DFT results

r²SCAN+rVV10 predicts that h-ditungsten trinitride has an average DOS within approximately ±0.4 eV of the Fermi level of 0.349 states/eV per atom.

r2SCAN gives a neutral native cadmium interstitial in rhombohedral ZnCdSeTe in R3m (28-atom cell) a computed width of the largest electronic gap close to EF of 0.978 eV and a computed ε(lowest unoccupied) − ε(highest occupied) of 0.978 eV.

LDA gives a two-dimensional (2D) nanosheet of monoclinic V2Hf3S10 in C2/m (2 layers) an average DOS within approximately ±0.2 eV of the Fermi level of 0.399 states/eV per atom, a spin polarization ratio near the Fermi energy of 85.82 % and a maximum spin magnetic moment on a single atom of 0.964 μ_B.

HSE12 gives a neutral As-on-P antisite (site 2 of 2) in La6As2P3Se in P-1 (36-atom cell) an average DOS within approximately ±0.4 eV of the Fermi level of 0.175 states/eV per atom.

vdW-DF-C09 predicts that rhombohedral IrLiF6 in R-3 has an average DOS within approximately ±0.4 eV of the Fermi level of 0.530 states/eV per atom, a spin polarization ratio near the Fermi energy of -84.13 % and a maximum spin magnetic moment on a single atom of 1.152 μ_B.

Experiment gives ZrO2 (P21/c) a volume of 11.72 Å³/atom (diffraction). rigid-ion Morse (force field) predicts that anatase-type zirconium(IV) oxide has an atomic volume of 14.2 Å^3/atom.

PBEsol predicts that cobalt on the niobium site in trigonal niobium(II) sulfide in P-3m1 (1 in 18) has an average DOS within approximately ±0.4 eV of the Fermi level of 0.580 states/eV per atom.

r2SCAN gives the cubic CdLi2Ge(110) surface in Fm-3m (6.7 Å film) (remark: doubtful) a work function Φ of 3.97 eV.

r2SCAN gives rhombohedral InTi2N in R3m an atomic volume of 14.3 Å^3/atom.

PBEsol gives Tc substituting for Mn in Rb2NaMnO4 in P21/m (1 in 4) (remark: doubtful: the run may have ended in a false, metastable or unconverged electronic or spin state) a net magnetic moment of the simulation cell (spin only) of 4 μ_B.

HISS predicts that the rhombohedral ZrHf3C2N2(11-20) surface in R3m (4.8 Å film) has a computed Eg of 0.00 eV.

rMS-RPBEl predicts that a neutral Al vacancy (site 3 of 3) in RuCo2Ni3Al6 in I4mm (24-atom cell) has an average DOS within approximately ±0.4 eV of the Fermi level of 0.393 states/eV per atom, a spin polarization ratio near the Fermi energy of 16.38 %, a net magnetic moment of the simulation cell (spin only) of 3.303 μ_B and a maximum spin magnetic moment on a single atom of 0.895 μ_B.

r²SCAN+D3(BJ) predicts that As substituting for S (site 4 of 4) in W3MoS4Se2Te2 in P3m1 (1 in 16) (remark: doubtful) has a net magnetic moment of the simulation cell (spin only) of 0.202 μ_B and a maximum spin magnetic moment on a single atom of 0.025 μ_B.

r²SCAN+D3(BJ)-ATM gives molybdenum on the niobium site (6-fold site) in Dion–Jacobson layered perovskite Nb3Sr2CsO10 (1 in 6) a substitution energy E_sub of 2.78 eV.

Experimentally, undoped MgSiN2 (wurtzite-type superstructure, orthorhombic, Pna21) has a band gap of 5.6 eV (powder, X-ray absorption and emission spectroscopy). r²SCANh gives Sb substituting for Mg in orthorhombic MgSiN2 in Pna21 (6.25% Sb) (remark: doubtful: the cell isn't fully relaxed) a computed width of the largest electronic gap close to EF of 1.672 eV, a computed ε(lowest unoccupied) − ε(highest occupied) of 1.672 eV, a net magnetic moment of the simulation cell (spin only) of 1 μ_B and a maximum spin magnetic moment on a single atom of 0.200 μ_B.

optB88-vdW gives a film with its surfaces parallel to the (101) planes of Ir2Ti2Mg (about 11 Å thick (on the ordered crystal's own axes)) a work function Φ of 3.96 eV.